First-principles data

Sc2NiSi in Amm2 by r2SCAN -> volume 17.4 Å³/atom
monoclinic GeSeS in P2₁/c by r2SCAN+D4 -> volume 26.1 Å³/atom
tetragonal Bi₂O₂Te in I4/mmm by r2SCAN -> volume 20.4 Å³/atom
orthorhombic ZrPdSi in Pnma by r2SCAN -> volume 16.4 Å³/atom
rhombohedral Th₂BI₂ in R3̄m by r2SCAN+rVV10 -> volume 31.1 Å³/atom
kesterite Ag₂ZnGeS₄ by r2SCAN -> volume 21.5 Å³/atom
austinite (CaZn(AsO₄)(OH)) by r2SCAN -> volume 11.1 Å³/atom; vs experiment: volume = 11.15 Å³/atom (diffraction)
Ca3FeGe2O8 in Pmc21 by r2SCAN+U -> volume 13.6 Å³/atom
zinc-blende ZnO by r2SCAN -> volume 11.8 Å³/atom; vs experiment: ZnO (P63mc): volume = 11.90 Å³/atom (298 K, diffraction)
orthorhombic Sr₄TlSn₃ in Pmm2 by r2SCAN -> volume 35.2 Å³/atom
CaMg(AsO4)(OH) in P212121 by r2SCAN -> volume 11.0 Å³/atom
trigonal Y₉In₃N₂ in P3̄m1 by r2SCAN -> volume 24.3 Å³/atom
monoclinic Cu₂In₂SiS₆ in Cc by r2SCAN+rVV10 -> volume 20.3 Å³/atom
monoclinic InGa₂AlO₆ in C2/c by HSEsol -> volume 10.8 Å³/atom
trigonal Rh₂In₃ in P3̄m1 by r2SCAN -> volume 19.2 Å³/atom
Sn3Se2S2 in C2/m by optB86b-vdW -> volume 26.8 Å³/atom
Mg8ZnN6 in P63/mcm by r2SCAN -> volume 12.4 Å³/atom
monoclinic LuYO₂(O₂) in Cm by HSE06 -> volume 12.5 Å³/atom
monoclinic LiNd₂S₃ in C2/m by r2SCAN -> volume 22.8 Å³/atom
rhombohedral KPt₂Se₃ in R3̄m by r2SCAN -> volume 25.8 Å³/atom
orthorhombic Mn₃Fe₂SiC in Cmcm by r2SCAN -> volume 11.1 Å³/atom
tetragonal In₂GeTe in I4̄2d by HSE06+D3 -> volume 31.2 Å³/atom
tetragonal ScNi₂Si₃ in I4/mmm by r2SCAN -> volume 14.0 Å³/atom
trigonal InSiO₃ in P3̄1m by r2SCAN -> volume 13.5 Å³/atom